DFT results

Formula & Symmetry & System & Method & Result & observed \\
\hline
cubic Mg$_{2}$ScPd(110) & F$\bar{4}$3m & 4.7 Å film & PBEsol & work function 3.8 eV & - \\
Co2ErGe2 & #139 & - & PBEsol & lattice constant a 3.885 Å; lattice constant c 10.08 Å; density 9.392 g/cm³; mean distance to the nearest neighbour 2.447 Å; shortest distance between two atoms 2.301 Å & a = 3.95, c = 10.01 Å (powder X-ray diffraction) \\